Simulation summary

| Crystal | Space group | System | Method | Remark | ω_max(Γ) [cm⁻¹] | experiment |
|---|---|---|---|---|---|---|
| SnGeS2Se2 | Pm | - | LDA | without LO-TO splitting | 333 | - |
| WCrO6 | Pmma | - | MACE-MPA-0 (machine-learned potential) | without LO-TO splitting | 1012 | - |
| HgZnSTe | Pmm2 | - | GGA-PBE | without LO-TO splitting | 224 | - |
| ordered Ta0.5Nb0.5N | Pmm2 | - | MACE-MPA-0 (machine-learned potential) | without LO-TO splitting | 582 | - |
| magnesium germanium nitride | R3m | - | PET-OMat-S (machine-learned potential) | without LO-TO splitting | 784 | - |
| SnTiSi2O8 | Pmmm | - | rigid-ion Morse (force field) | without LO-TO splitting | 975 | - |
| ordered Cd0.5Zn0.5Te | P-4m2 | - | PET-OMAD-S (machine-learned potential) | without LO-TO splitting | 174 | - |
| wurtzite zinc monoxide | - | - | GGA-PBE | without LO-TO splitting | 511 | highest zone-centre phonon 551.7 cm⁻¹ (single crystal, 10 K, inelastic neutron scattering) |
| cubic columbium carbide | - | - | GGA-PBE | without LO-TO splitting | 517 | zone-centre TO phonon 17 THz (zone-centre optical mode, TO and LO not distinguished) |
| TiSi2O6 | C2 | +1% biaxial strain in the (100) plane, other dimensions held | GGA-PBEsol | without LO-TO splitting | 1102 | - |
| Ag3Au | Pm-3m | on the lattice of Ag3In | GGA-PBE | without LO-TO splitting | 126 | - |
| B2 PdAl | - | biaxially strained by +1% in the (110) plane | MEAM (force field) | without LO-TO splitting | 263 | - |